Calculated properties

DFT-PBEsol predicts that Fe2AlSi2 (P-3m1) has a volume of 12 Å³/atom.
DFT-r2SCAN predicts that MgTiAuLi (F-43m) has a calculated band gap of 0.6 eV.
vdW-DF-cx predicts that Sr<sub>3</sub>Ca<sub>2</sub>Bi<sub>2</sub>O<sub>2</sub> (P-4m2) has a calculated smallest direct gap of 0.659 eV.
r2SCAN+D3(BJ)-ATM predicts that Cu<sub>3</sub>NbSe<sub>3</sub>Te (R3m) has an electron effective mass of 1.02 m_e.
DFT-PBEsol gives RuNiSi<sub>2</sub> (P4mm) a lowest optical phonon at the zone centre (negative if imaginary) of 161.8 cm⁻¹, a resistivity from phonons at 300 K (in the basal plane) of 64.40 μΩ cm, a resistivity from phonons at 300 K (along c) of 43.09 μΩ cm, an electron-phonon coupling constant λ of 0.868 and an electrons' mean free path at 300 K of 6.960 nm.
DFT (LDA) gives Ni<sub>3</sub>C (R-3c) (-1% uniaxial strain along [11-20]) a density of states within about 0.2 eV of the Fermi level of 0.650 states/eV per atom.
DFT-PBEsol predicts that Ir<sub>2</sub>In<sub>2</sub>B (Immm) (at 1.5 GPa) has a lowest optical phonon at the zone centre (negative if imaginary) of 77.81 cm⁻¹.
rev-vdW-DF2 gives NbWRu6Si4 (I4/mmm) (at 6 GPa) a density of states within about 0.4 eV of the Fermi level of 0.497 states/eV per atom.
DFT-r2SCAN predicts that TaPd<sub>2</sub> (Cmcm) has a volume of 16 Å³/atom. Measurements on TaPd2 (Immm) find a volume of 15.36 Å³/atom (diffraction).
PET-OMAD-S+D3(BJ) (machine-learned potential) gives α-WCl<sub>6</sub> (at 2 GPa) a lowest optical phonon at the zone centre (negative if imaginary) of 92.65 cm⁻¹.
DFT (LDA) predicts that Hf<sub>3</sub>VP<sub>4</sub> (P3m1) has a density of states within about 0.2 eV of the Fermi level of 0.561 states/eV per atom.
DFT-HSE06 predicts that SrHfPt (P4/nmm) has a bulk modulus of 55 GPa.
r2SCAN+D3(BJ) predicts that MgSnF<sub>6</sub> (P312) has a lowest optical phonon at the zone centre (negative if imaginary) of 133.8 cm⁻¹, a mean electronic relative permittivity of 2.120, a long-wavelength refractive index (mean over directions) of 1.456 and a birefringence (extraordinary less ordinary index) of 0.007.
WC predicts that FeIn<sub>2</sub>Si (P6<sub>3</sub>/mmc) has a density of states within about 0.2 eV of the Fermi level of 0.567 states/eV per atom, a spin polarisation near the Fermi level of 42.68 % and a largest spin moment on one atom of 0.952 μB.
DFT-PBEsol predicts that ZrTi<sub>2</sub>TaN<sub>4</sub> (R3m) (remark: without LO-TO splitting) has a highest zone-center phonon of 572 cm-1.
r2SCAN+D3(BJ) gives beryllium silver titanium selenide (BeAg2TiSe4) (I-42m, No. 121) a hole mass (harmonic mean over directions) of 1.827 m_e.